Computed values

Nb2 O8 Rb3 Sc1 [P-3m1] by r²SCAN+rVV10 → magnetic moment per atom 0.0 μB/atom
Zr2As [P63/mmc] by r²SCAN → magnetic moment per atom 0.0 μB/atom
Cl4 Sc1 V1 [P2/c] by r²SCAN+U+rVV10 (remark: the magnetic order is undecided) → magnetic moment per atom 0.3 μB/atom
In2 Ni5 O16 Si4 [C2/m] by r²SCAN+U (remark: the magnetic order is undecided) → magnetic moment per atom 0.4 μB/atom
Br1 Mn1 [R-3m] by r²SCAN+U+rVV10 → magnetic moment per atom 0.0 μB/atom
CuCr2S4 [P2/m] by GGA-PBE → magnetic moment per atom 0.0 μB/atom [expt.: CuCr2S4 (Fd-3m): saturation moment per atom = 0.6571 μB (polycrystal, 4.2 K, pendulum magnetometer)]
Bi5 Li2 Pr4 Rb4 [P-3m1] by r²SCAN (remark: 4f moments left out) → magnetic moment per atom 0.0 μB/atom
Cl1 N1 O3 [P21] by rev-vdW-DF2 → magnetic moment per atom 0.0 μB/atom
F1 Lu2 N1 Se1 [P3m1] by r²SCAN → magnetic moment per atom 0.0 μB/atom
Sc3Zr2In3 [P63/mcm] by r²SCAN → magnetic moment per atom 0.0 μB/atom
Pd1 Sn4 Sr5 [P-1] by r²SCAN → magnetic moment per atom 0.0 μB/atom
KTaSe3 [Pnma] by r²SCAN+rVV10 → magnetic moment per atom 0.0 μB/atom
Li3 S4 V1 [I-42m] by r²SCAN → magnetic moment per atom 0.0 μB/atom
Cd2 Mg1 O6 W1 [C2] by r²SCANh → magnetic moment per atom 0.0 μB/atom
O3 Tb2 [R-3c] by r²SCAN (remark: 4f moments left out) → magnetic moment per atom 0.0 μB/atom
Ta6Zn7 [R-3m] by r²SCAN → magnetic moment per atom 0.0 μB/atom
F3 Hg1 K1 [Pnma] by r²SCAN → magnetic moment per atom 0.0 μB/atom
Y2CoRu3 [R-3m] by r²SCAN → magnetic moment per atom 0.1 μB/atom
LaPt3Cu2 [P6/mmm] by r²SCAN → magnetic moment per atom 0.0 μB/atom
hexagonal Ge2Sb2Te5 [P-3m1] by r²SCAN+rVV10 → magnetic moment per atom 0.0 μB/atom
B1 Eu3 O7 P1 [R3m] by r²SCAN+rVV10 (remark: the magnetic order is undecided) → magnetic moment per atom 1.8 μB/atom
Bi2O3 [Fd-3m] by r²SCAN+rVV10 → magnetic moment per atom 0.0 μB/atom
F6 Li1 Ru1 [P-31c] by r²SCAN → magnetic moment per atom 0.0 μB/atom
Sr4Cu2Ti2O11 [I4/mmm] by r²SCAN → magnetic moment per atom 0.0 μB/atom
Cu3 Li8 Sb4 [P-43m] by r²SCAN → magnetic moment per atom 0.0 μB/atom
Ba1 La1 Pt7 [R-3m] by r²SCAN → magnetic moment per atom 0.0 μB/atom
Ba1 Mo1 N2 [P4/nmm] by r²SCAN → magnetic moment per atom 0.3 μB/atom
NaNO2 [P-421m] by r²SCAN → magnetic moment per atom 0.0 μB/atom
Cl2 I1 Nb1 Te1 [P2/c] by r²SCAN+D4 → magnetic moment per atom 0.0 μB/atom
Cu3 Li1 O6 Ti2 [C2/m] by r²SCAN → magnetic moment per atom 0.0 μB/atom
FeCl3 [R-3] by GGA-PBE → magnetic moment per atom 0.0 μB/atom
Au1 Na3 O2 [P42/mnm] by r²SCAN → magnetic moment per atom 0.0 μB/atom